crystal  space group  case  lab value  method  result
NbSiAs  No. 129  under 2 GPa  -  PBEsol  DOS within ~0.2 eV of E_F 0.192 states/eV per atom; free-carrier plasma energy averaged over all directions 2.151 eV; bare in-plane plasma frequency ω_p,ab 2.194 eV; unscreened plasma frequency along c 2.064 eV; direction-averaged ρλ 45.09 10⁻¹⁶ Ω m²; ρλ figure of merit for basal-plane transport 42.33 10⁻¹⁶ Ω m²
HfWCN  No. 156  -  -  LDA  DOS within ~0.2 eV of E_F 0.369 states/eV per atom; mean Fermi speed 3.630 10⁵ m/s
VPd₂  No. 71  -  -  PBEsol  DOS within ~0.2 eV of E_F 0.827 states/eV per atom; mean Fermi speed 4.016 10⁵ m/s; Hill shear modulus 91.84 GPa; Young's modulus E in the Hill approximation 242.2 GPa; polycrystalline Poisson's ratio ν (Hill average) 0.319; polycrystalline longitudinal sound velocity 5.721 km s⁻¹
VSb2  I4/mcm  -  -  LDA  DOS within ~0.2 eV of E_F 0.837 states/eV per atom
NbTa₂VC₄  No. 123  in the HfTa₂VC₄ lattice  -  SCAN  DOS within ~0.2 eV of E_F 0.454 states/eV per atom
γ-TiCu  P4/nmm  -  -  PBE  DOS within ~0.2 eV of E_F 0.625 states/eV per atom; mean Fermi speed 3.759 10⁵ m/s
TaMo₂  No. 139  in the WMo₂ lattice  -  PBEsol  DOS within ~0.2 eV of E_F 0.423 states/eV per atom; mean Fermi speed 8.154 10⁵ m/s; Hill shear modulus 129.0 GPa; Young's modulus E in the Hill approximation 338.5 GPa; elastic stiffness constant C11 510.8 GPa; elastic stiffness constant C12 194.0 GPa
AgAuSn  I4/mmm  -  -  WC  DOS within ~0.2 eV of E_F 0.348 states/eV per atom
WC-type NbN  -  ε_biax = -2% in the (112̄0) plane  NbN (Fm-3m): plasma energy = 8.89 eV (film, Drude-Lorentz fit to a published dielectric function)  revPBE  DOS within ~0.2 eV of E_F 0.113 states/eV per atom; free-carrier plasma energy averaged over all directions 1.794 eV; direction-averaged ρλ 56.24 10⁻¹⁶ Ω m²; E_strain 19.90 meV per atom; average in-plane stress (tensile positive) -14.29 GPa
beta-La  -  -  -  PBEsol  DOS within ~0.2 eV of E_F 1.792 states/eV per atom; mean Fermi speed 4.546 10⁵ m/s; free-carrier plasma energy averaged over all directions 5.975 eV; direction-averaged ρλ 7.068 10⁻¹⁶ Ω m²
CaCu₅  No. 191  in the SrCu₅ lattice  -  LDA  DOS within ~0.2 eV of E_F 0.416 states/eV per atom
YMgGe  No. 194  -  -  PBEsol  DOS within ~0.2 eV of E_F 0.464 states/eV per atom; Hill shear modulus 46.56 GPa; Young's modulus E in the Hill approximation 114.0 GPa; polycrystalline Poisson's ratio ν (Hill average) 0.225; polycrystalline longitudinal sound velocity 5.171 km s⁻¹; transverse acoustic velocity v_T in polycrystalline form 3.082 km s⁻¹
bcc Ta  -  ε_biax = +1% in the (001) plane  unstrained Ta (Im-3m): plasma energy = 7.2 eV (295 K, Drude fit)  PBE  DOS within ~0.2 eV of E_F 1.367 states/eV per atom; mean Fermi speed 5.794 10⁵ m/s; free-carrier plasma energy averaged over all directions 8.634 eV; bare in-plane plasma frequency ω_p,ab 8.541 eV; unscreened plasma frequency along c 8.816 eV; direction-averaged ρλ 4.332 10⁻¹⁶ Ω m²
Ta₂GeSi₃  No. 99  -  -  PBE  DOS within ~0.2 eV of E_F 0.279 states/eV per atom
fcc Rb  -  -  Rb (Im-3m): plasma energy = 3.65 eV (from optical plasma edge, core polarisation neglected)  r2SCAN  DOS within ~0.2 eV of E_F 0.843 states/eV per atom; mean Fermi speed 8.015 10⁵ m/s; free-carrier plasma energy averaged over all directions 3.823 eV; direction-averaged ρλ 26.51 10⁻¹⁶ Ω m²; ΔE vs. BCC -1.36 meV per atom
LaRhSi₃  No. 107  in the LaRhGe₃ lattice  -  PBEsol  DOS within ~0.2 eV of E_F 0.369 states/eV per atom; free-carrier plasma energy averaged over all directions 3.852 eV; bare in-plane plasma frequency ω_p,ab 3.928 eV; unscreened plasma frequency along c 3.694 eV; direction-averaged ρλ 18.65 10⁻¹⁶ Ω m²; ρλ figure of merit for basal-plane transport 18.38 10⁻¹⁶ Ω m²
β1-NiZn  No. 123  -  -  WC  DOS within ~0.2 eV of E_F 0.294 states/eV per atom; mean Fermi speed 7.786 10⁵ m/s
Ti2AlC MAX phase  P63/mmc  +3% biaxial strain in the (0001) plane  -  PBE  DOS within ~0.2 eV of E_F 0.345 states/eV per atom; E_strain 24.67 meV per atom; average in-plane stress (tensile positive) 9.027 GPa
WTaGe₂Si₂  No. 123  -  -  PBE+SOC  DOS within ~0.2 eV of E_F 0.239 states/eV per atom
silver subfluoride (Ag₂F)  No. 164  -  -  r2SCAN  DOS within ~0.2 eV of E_F 0.113 states/eV per atom; free-carrier plasma energy averaged over all directions 4.772 eV; bare in-plane plasma frequency ω_p,ab 5.619 eV; unscreened plasma frequency along c 2.272 eV; direction-averaged ρλ 23.55 10⁻¹⁶ Ω m²; ρλ figure of merit for basal-plane transport 17.02 10⁻¹⁶ Ω m²
ZrWN  No. 156  in the TiWN lattice  -  r2SCAN  DOS within ~0.2 eV of E_F 0.303 states/eV per atom; mean Fermi speed 6.807 10⁵ m/s; free-carrier plasma energy averaged over all directions 5.769 eV; bare in-plane plasma frequency ω_p,ab 5.259 eV; unscreened plasma frequency along c 6.674 eV; direction-averaged ρλ 11.25 10⁻¹⁶ Ω m²
A15 Nb₃Au  -  -  -  PBE+rVV10L  DOS within ~0.2 eV of E_F 1.438 states/eV per atom
Ca₂N  No. 166  ε_biax = -1.5% in the (0001) plane  unstrained Ca2N (R-3m): plasma energy = 2.78 eV (Drude-Lorentz fit to reflectivity)  revPBE  DOS within ~0.2 eV of E_F 0.274 states/eV per atom; mean Fermi speed 5.013 10⁵ m/s; free-carrier plasma energy averaged over all directions 2.788 eV; bare in-plane plasma frequency ω_p,ab 3.354 eV; unscreened plasma frequency along c 0.914 eV; direction-averaged ρλ 32.11 10⁻¹⁶ Ω m²
rock-salt ZrC  No. 225  under 3 GPa  -  PBE  DOS within ~0.2 eV of E_F 0.150 states/eV per atom; mean Fermi speed 5.657 10⁵ m/s